1. Laves phase KBi2, (001)-plane biaxial strain: +2.4%: revPBE theoretical bandgap energy 0.00 eV [expt.: unstrained KBi2 (Fd-3m): band gap = 0 eV (a metal, no gap)]
2. TaMoS4 (P-6m2, No. 187), (0001)-plane biaxial strain: -0.75%: rev-vdW-DF2 theoretical bandgap energy 0.00 eV
3. Cu2InAlO4 (P-3m1), at 1.5 GPa: PBE theoretical bandgap energy 0.62 eV
4. In6P5Sb (Cm, No. 8), -1% [100] uniaxial strain: PBEsol theoretical bandgap energy 0.00 eV [expt.: In6P5Sb (alloy, F-43m): band gap = 1.03 eV (film, 10 K, fit to optical absorption spectrum)]
5. GaAl7As8 (P-4m2, No. 115), (001)-plane biaxial strain: +2%: HSE06 theoretical bandgap energy 1.89 eV
6. Al2PBr (P4/mmm): r2SCAN+rVV10 theoretical bandgap energy 0.00 eV
7. BiTeCl, 2D sheet, +0.8% uniaxial strain along the shortest lattice vector: PBEsol theoretical bandgap energy 1.76 eV
8. NiGe (P6_3/mmc, No. 194): r2SCAN theoretical bandgap energy 0.00 eV
9. MgZnO2 (P3m1, No. 156), under biaxial strain of +3% in the (0001) plane, other dimensions fixed: revPBE theoretical bandgap energy 1.74 eV [expt.: MgZnO2 (alloy, P63mc): band gap = 4.5 eV (film)]
10. SnMgO2 (P4mm, No. 99), under 8 GPa: LDA (VWN) theoretical bandgap energy 0.52 eV
11. KLaTi2O6 (Amm2, No. 38): PBE theoretical bandgap energy 2.12 eV
12. B4 MgO: PBEsol theoretical bandgap energy 3.37 eV [expt.: MgO (Fm-3m): band gap = 7.7 eV (approximate)]